DFT results

KLiIn₂S₄ [I-42m, no. 121]
functional: r²SCAN+rVV10
net magnetization: 0.0 Bohr magnetons per atom

Y5Ni6 [Cmmm]
functional: DFT-r2SCAN
ρ: 6.23 g/cm³
decomposition energy (negative if stable): 3 meV per atom
crystal binding energy relative to isolated atoms: 4.77 eV atom⁻¹
N(EF): 0.70 per eV per atom

GeTeSe [Pna2₁, no. 33]
functional: r²SCAN+rVV10
calculated band gap Eg: 1.0 eV

Rb₂ZnMn₂Se₄ [Ibam, no. 72]
functional: DFT-r2SCAN
maximum atomic magnetic moment μ_max: 4.15 μ_B
saturation magnetic polarisation Js: 0.00 T
energetic preference for ferromagnetism over the lowest-lying alternative ordering: -203 meV per magnetic atom

AlNbN₂ [P6₃/mmc, no. 194], neutral missing Al atom
functional: DFT-r2SCAN
M_tot(with vacancy) − M_tot(pristine): 0.00 μ_B

HfRe₂N₆ [I4₁/amd, no. 141]
functional: r²SCAN+rVV10
ρ: 4.38 g/cm³
decomposition energy (negative if stable): 359 meV per atom
crystal binding energy relative to isolated atoms: 5.88 eV atom⁻¹

NaBa₂La₂Zn₁₂ [I4/mmm, no. 139]
functional: DFT-r2SCAN
G: 16 GPa
Young's modulus of elasticity: 41 GPa

Ba₂SnTe₄ [Pbam, no. 55]
functional: r²SCAN+rVV10
heat of formation: -1.2 eV atom⁻¹

Ba2NdBiO6 [P21/c]
functional: DFT-r2SCAN
remark: 4f moments left out
net magnetization: 0.0 Bohr magnetons per atom

SnSb [Cmcm, no. 63]
functional: r²SCAN+rVV10
average volume per atom: 30 Å3/atom
expt.: SnSb (Fm-3m): volume = 28.79 Å³/atom (diffraction)

NaAuIn3Pb [P4/nmm]
functional: DFT-r2SCAN
heat of formation: -0.3 eV atom⁻¹

Hg₃W₈S₁₆ [P-3m1, no. 164]
functional: DFT-r2SCAN
ρ: 7.49 g/cm³
decomposition energy (negative if stable): 17 meV per atom
crystal binding energy relative to isolated atoms: 4.95 eV atom⁻¹

Li4CaMg2Si2N6 [P-1]
functional: PBEsol ΔSCF, scaled to measurement
estimated lowest 4f→5d absorption energy of Ce³⁺: 1.95 eV

Pb2Ru2O7 [Fd-3m]
functional: DFT-r2SCAN
remark: the magnetic order is undecided
maximum atomic magnetic moment μ_max: 0.96 μ_B
saturation magnetic polarisation Js: 0.00 T
magnitude of the spin polarisation P at the Fermi energy: 0.00 %

YIrSi [Pnma, no. 62]
functional: DFT-r2SCAN
ρ: 9.56 g/cm³
decomposition energy (negative if stable): -23 meV per atom
crystal binding energy relative to isolated atoms: 6.45 eV atom⁻¹
N(EF): 0.33 per eV per atom

Fe₂Ga [Pnma, no. 62]
functional: DFT-r2SCAN
maximum atomic magnetic moment μ_max: 2.72 μ_B
saturation magnetic polarisation Js: 1.58 T
magnitude of the spin polarisation P at the Fermi energy: 21 %
energetic preference for ferromagnetism over the lowest-lying alternative ordering: 102 meV per magnetic atom